DFT results

When the (100) face of ZrGeTe in P4/nmm, tetragonal (5.8 Å film) is calculated with HSE06+D3(BJ) (remark: doubtful: the step to a band edge, which was taken from another method's bands, may not hold here), the work function φ is 4.38 eV.
When ordered Sn0.25Si0.75 in R3m, rhombohedral is calculated with DFT-PBEsol, the calculated HOMO-LUMO gap is 0.090 eV.
We ran optB88-vdW on the (100) face of ordered TiSi1.5Ge0.5 in C2, monoclinic (4.2 Å film) and found that its mean density of states in a window of roughly ±0.2 eV centred on EF is 0.641 states/eV per atom.
When Cu substituting for Ni in PtNiGe in Pmmn (25% Cu) is calculated with DFT-PBE, the mean density of states in a window of roughly ±0.4 eV centred on EF is 0.456 states/eV per atom.
When SiO2 (P42/mnm) is measured, the optical gap is 8.75 eV (single crystal, 290 K, optical absorption threshold). We ran DFT-HSE06 on rutile-type SiO2 and found that its calculated largest energy gap near the Fermi level is 7.649 eV and its calculated HOMO-LUMO gap is 7.649 eV.
When BN in P-6m2, hexagonal is calculated with DFT (LDA) (remark: doubtful), the reciprocal of the direction-averaged inverse hole effective mass is 0.886 m0.
We ran PBE0@PBE on a two-dimensional crystal of SnGe2Si3P6 and found that its calculated VBM–CBM gap is 2.99 eV.
We ran HSE06@PBE on SnGeSi2O8 in Cmm2, orthorhombic and found that its calculated largest energy gap near the Fermi level is 3.984 eV and its calculated HOMO-LUMO gap is 3.984 eV.